{"formula": "Bi2Ca7I6Te", "sg": "P-31m", "case": "H at an interstitial site (H_{i})", "xc": "r2SCAN, against HSE06's band edges", "donor level below the CBM [eV]": 1.27, "energy of the defect's acceptor level (E_VBM = 0) [eV]": 0.79, "trap depth of the deepest defect level, relative to the nearest band edge [eV]": 0.79, "formation energy of H_i⁺ at the VBM [eV]": 0.73}
{"formula": "B4TaW3", "sg": "Pmm2", "xc": "r2SCAN meta-GGA", "density ρ [g/cm³]": 15.28, "energy relative to competing phases [meV/atom]": 11, "cohesive energy (E_coh) [eV atom⁻¹]": 7.56, "density of states at the Fermi energy [per eV per atom]": 0.31}
{"formula": "CeCo15LiS32Zn7", "sg": "R3m", "xc": "r2SCAN meta-GGA", "E_form [eV atom⁻¹]": -0.71}
{"formula": "nickel orthosilicate (Ni2SiO4)", "sg": "Fd-3m", "xc": "r2SCAN+U", "K0 [GPa]": 224, "experiment": "bulk modulus = 227 GPa (spinel, isothermal, K' fixed at 4)"}
{"formula": "AlCsTe4Zn2", "sg": "Ima2", "xc": "HSE06+D3", "calculated band-gap energy [eV]": 2.91}
{"formula": "Nb3Ni6Al2", "sg": "Im-3m", "case": "(321) surface, no spin", "xc": "r2SCAN meta-GGA", "γ_surf [J/m^2]": 2.48}
{"formula": "ε-FeSi", "sg": "P213", "case": "no spin", "xc": "r2SCAN meta-GGA", "E_form [eV atom⁻¹]": -0.27, "experiment": "FeSi (P213): formation enthalpy = -78.6 kJ/mol (298 K, calorimetry by Jounel et al.)"}
{"formula": "CaHfN2", "sg": "R-3m", "xc": "HSE06 hybrid DFT", "calculated band-gap energy [eV]": 1.45}
{"formula": "Bi2O3", "sg": "Fd-3m", "xc": "r2SCAN meta-GGA", "cell volume per atom [Å³/atom]": 18.1, "experiment": "Bi2O3 (P-421c): volume = 16.88 Å³/atom (diffraction)"}
{"formula": "(001)-oriented Bi2Mg5Te2 surface", "sg": "P42/nmc", "xc": "r2SCAN+rVV10", "ionization potential [eV]": 6.00}
{"formula": "Al4C4Si", "sg": "Pnnm", "xc": "r2SCAN meta-GGA", "cell volume per atom [Å³/atom]": 11.1, "experiment": "Al4C4Si (P63mc): volume = 11.20 Å³/atom (298 K, diffraction)"}
{"formula": "GeHf2InTe2", "sg": "P-4m2", "xc": "r2SCAN+rVV10", "density ρ [g/cm³]": 9.96, "energy relative to competing phases [meV/atom]": 78, "cohesive energy (E_coh) [eV atom⁻¹]": 4.84, "density of states at the Fermi energy [per eV per atom]": 0.17}